First-principles data

Pt2RuSc3 (P4/mmm, tetragonal) by r²SCAN+SOC => density of states within about 0.2 eV of the Fermi level 0.320 states/eV per atom
dicobalt boride (I4/mcm, tetragonal) by SOGGA => density of states within about 0.4 eV of the Fermi level 1.063 states/eV per atom, spin polarisation near the Fermi level -48.27 %, largest spin moment on one atom 0.947 μB; vs experiment: ordered moment 0.76 μB (tetragonal I4/mcm, for Co, magnetization)